## HfTi₃Ga₂N₂ in P3m1, no. 156
DFT-PBEsol results
V/N: 13 A^3/atom

## In4GaPSb4 in R3m
DFT (r2SCAN) results
V/N: 32 A^3/atom

## BaSr₃H₄As₄ in Imm2, no. 44
hybrid DFT (HSE06) results
V/N: 25 A^3/atom

## MoGe₂ in P6₂22, no. 180
DFT (r2SCAN) results
V/N: 15 A^3/atom
expt.: MoGe2 (Pnma): volume = 15.65 Å³/atom (diffraction)

## ScCuOTe in P4/nmm, no. 129
hybrid DFT (HSE06) results
V/N: 17 A^3/atom

## 8H-SiC in P6₃mc, no. 186, P = 2 GPa
DFT-PBEsol results
V/N: 10 A^3/atom
expt.: SiC (8-layer polytype, P63mc) at ambient pressure: volume = 10.34 Å³/atom (diffraction)

## Ba₄SrO₅ in I4/m, no. 87
rigid-ion Morse (force field) results
V/N: 20 A^3/atom

## TiSi5Mo2Ru4 in I4/mmm
hybrid DFT (HSE06) results
V/N: 13 A^3/atom

## LiCl₃ in R3̄m, no. 166
hybrid DFT (HSE06) results
V/N: 23 A^3/atom

## ScAlN2 in P3m1, at 10 GPa
PET-OMat-S (machine-learned potential) results
V/N: 11 A^3/atom

## F in P6₃/m, no. 176
HSE06+D3 results
remark: doubtful: two programs disagree under rVV10
V/N: 18 A^3/atom

## InGaAl₂N₄ in C2/m, no. 12, P = 8 GPa
PBE0 results
V/N: 9 A^3/atom